compound, symmetry, case, theory, remark, result, experimental value
NbTiMoS6, P3m1, biaxially strained by -1% in the (0001) plane, rVV10, -, E_strain 2.777 meV per atom; mean in-plane stress (negative in compression) -2.314 GPa, -
TaSiAs, P3112, -, SCAN, doubtful: it includes the strain energy of another functional's geometry, formation enthalpy -0.19 eV per atom, -
C28H18N2O2, P21/c, at 4.5 GPa, rVV10, doubtful: the gap is so narrow that the bands may be crossed or inverted, calculated energy gap 0.02 eV, "C28H18N2O2 (P21/c): optical gap 1.7 eV (film, UV-vis absorption edge)"
LaFeO3, P4/mbm, -, TM, -, density of states N(E) averaged over approximately EF ± 0.2 eV 0.546 states/eV per atom; spin polarization around the Fermi energy -60.87 %; largest local spin magnetic moment μ_spin 2.639 Bohr magnetons, "LaFeO3 (orthorhombic perovskite, Pnma): ordered moment 4.6 μB (for Fe)"
ScTiPbN, P-3m1, P-3m1 order with 0% unlike pairs, TM, -, calculated energy gap 0.00 eV, -
MgScAlHfO6, R3, -, PBEsol, -, lowest zone-center optical phonon frequency (negative if imaginary) 186.8 cm⁻¹; average electronic part of the relative permittivity 4.086; mean long-wavelength refractive index 2.021; birefringence n∥ − n⊥ relative to the optic axis -0.019, -
InB2Sb3, Imm2, -, PET-OMat-S (machine-learned potential), -, "Hill shear modulus 37.89 GPa; Young's modulus E in the Hill approximation 95.52 GPa; Poisson's ratio (Voigt–Reuss–Hill average) 0.261; theoretical Vickers hardness (Hv, empirical model) 5.721 GPa; longitudinal sound speed in the polycrystalline material 4.413 km/s; transverse elastic wave velocity in the polycrystal 2.511 km/s", -
V2MoFe, Fm-3m, -, PBEsol, without LO-TO splitting, highest Γ-point phonon frequency 269 cm⁻¹, -
Zr2TiRh3, Immm, -, r²SCAN, -, formation enthalpy -0.89 eV per atom, -
MnNi5Zn6, Immm, -, BLYP, -, calculated energy gap 0.00 eV, -
Mn2CrSiS6, R3, using the Mn2CrGeS6 cell parameters, r²SCAN, -, density of states N(E) averaged over approximately EF ± 0.2 eV 0.289 states/eV per atom; spin polarization around the Fermi energy 97.88 %; largest local spin magnetic moment μ_spin 4.231 Bohr magnetons, -
RuIrO4, Cmmm, -, OFR2, -, calculated energy gap 0.00 eV, -